Calculated properties

According to PBE, andalusite (Al<sub>2</sub>SiO<sub>5</sub>) ((001) biaxial strain, ε = -2.25%) has a cell parameter a of 7.700 Å, a unit-cell parameter b of 7.801 Å, a c-axis lattice parameter of 5.691 Å, a ρ of 3.149 g/cm³, an average distance from each atom to its closest neighbor of 1.705 Å and a shortest O nearest-neighbour distance of 1.626 Å. Measurements on Al2SiO5 (andalusite, Pnnm) find a = 7.798, b = 7.903 Å (single crystal, 298 K, Pnnm setting, single-crystal X-ray diffraction, on the paper's own axes). Measurements on unstrained Al2SiO5 (andalusite, Pnnm) find a density of 3.09 g/cm³.

At the PBEsol level, TlBiO3 (Pbcm) (on the lattice of TlVO3) shows an average distance from each atom to its closest neighbor of 2.107 Å and a mean bond length between the Bi site and its 4 nearest neighbours of 2.257 Å.

According to PBEsol, Na<sub>2</sub>PdC<sub>2</sub> (P-3m1) ((0001) biaxial strain, ε = +2%) has a cell parameter a of 4.548 Å, a c-axis lattice parameter of 5.202 Å, a ρ of 3.144 g/cm³, an average distance from each atom to its closest neighbor of 1.972 Å, a shortest Pd nearest-neighbour distance of 1.966 Å and a d<sub>max</sub> from Pd to its first coordination shell of 1.966 Å. In the lab, unstrained Na2PdC2 (P-3m1) shows a = 4.464 Å (powder diffraction).

According to PBEsol, RuCuAl<sub>4</sub> (P4/mmm) ([100]–[001] shear strain: +6.75%) has a DOS within ~0.2 eV of E<sub>F</sub> of 0.343 states/eV per atom, a strain-induced change in total energy of 10.58 meV per atom and a shearing stress (τ) of 3.160 GPa.